Crystal; Space group; System; Method; Remark; Result; lab value
trigonal HfO₂; P3₂21, #154; -; GGA-PBE; -; E − E_rutile 251.2 meV per atom; -
tetragonal YScN₂; P4/mmm, #123; -; LAK; -; hole effective mass (harmonic mean over directions) 0.383 m_0; -
tetragonal CaMnBi₂; P4/nmm, #129; [110], [001] shear strain component = +4.5%; GGA-PBE; not the ground state; "electronic density of states near the Fermi level (within about 0.2 eV) 0.643 states/eV per atom; spin polarization near the Fermi level -12.47 %; largest local magnetic moment (spin contribution) 3.528 μ_B; total energy per atom referenced to zero strain 2.723 meV per atom; shearing stress (τ) 0.737 GPa"; unstrained CaMnBi2 (P4/nmm): ordered moment = 3.73 μB (for Mn, 10 K, neutron powder diffraction)
Cd5Se4Te; I-4m2; -; GGA-PBEsol; -; hole effective mass (harmonic mean over directions) 0.121 m_0; -
LiNbO3-type MgTiO₃; -; -; PBE+U; -; hole effective mass (harmonic mean over directions) 1.800 m_0; -
akimotoite (MgSiO3); R-3; -1% biaxial strain in the (0001) plane; GGA-PBEsol; doubtful; hole effective mass (harmonic mean over directions) 2.988 m_0; -
MnNi2Au; Pmm2; -; r²SCAN; doubtful: it includes the strain energy of another functional's geometry; ΔH_f -0.10 eV/atom; -
orthorhombic SnC₂O₆; C222, #21; -; GGA-PBEsol; -; volume 12.0 Å³ per atom; -